Calculated properties

HISS+SOC gives Rh2CuSn (P4/mmm) a calculated band gap E_g of 0.00 eV. DFT-HSE06 gives ordered Mg₀.₅Hg₀.₅Te (Pmn2₁) a calculated minimum direct energy gap of 1.067 eV. PET-OMAD-S (machine-learned potential) predicts that Ti₃Sn (Pm3̄n) has a formation energy per atom of -0.34 eV atom⁻¹. DFT-r2SCAN predicts that TiTaAl₄ (Amm2) has an electron-phonon coupling constant λ of 0.301 and an electron mean free path at 300 K of 9.707 nm. DFT-PBEsol predicts that Nb₂MoAlC₂ (P6₃mc) has a volume of 12.8 Å^3/atom. DFT-r2SCAN gives KMg₄PAs₂ (P4/mmm) an average electron effective mass of 0.40 m_0. DFT-PBEsol predicts that ordered LiBa₀.₅Ca₀.₅As (P3̄m1) has a cell length a of 4.507 angstrom, a c of 7.814 angstrom, a ρ of 4.121 g/cm³ and an avg. NN distance r_NN of 2.807 angstrom. DFT-HSE06 gives PtCu₂Al (F4̄3m) a volume of 13.3 Å^3/atom. DFT-r2SCAN gives SrMoO₄ (I4₁/amd) a formation energy per atom of -2.73 eV atom⁻¹. In the lab, SrMoO4 (I41/a) shows a formation enthalpy of -1549 kJ/mol (298 K, Kubaschewski's thermochemical tables). PBEsol+DMFT predicts that Lu₃Ru₂In (P4/mmm) has a largest persistent d-electron local moment in the paramagnet of 0.041 Bohr magnetons, a maximum short-time (τ = 0) d-shell moment of 1.444 Bohr magnetons and a quasiparticle mass enhancement 1/Z of 1.067. revTPSS predicts that L12 Ti₃Al has an electronic density of states near the Fermi level (within about 0.2 eV) of 0.967 states/eV per atom. HSE06+BSE predicts that ScLu₂AlO₆ (C2/m) has a BSE refractive index at 589 nm of 2.067. DFT-r2SCAN predicts that Ra₂ZnF₆ (P3̄m1) has a ρ of 7.514 g/cm³, an avg. NN distance r_NN of 2.219 angstrom, a cell length a of 5.882 angstrom, a c of 4.657 angstrom and an avg. NN distance at the Ra site (12 neighbors) of 2.905 angstrom. BLYP predicts that ordered K₂Sn₀.₅Ge₀.₅SeTe (Pm) has a directionally averaged hole effective mass (harmonic mean) of 0.463 m_0. DFT (LDA) gives B₂PN (R3m) a volume of 8.5 Å^3/atom. DFT (LDA) predicts that Ca₂IrH₅ (I4mm) (remark: without LO-TO splitting) has a maximum zone-center phonon frequency (no LO-TO splitting) of 2000 cm⁻¹.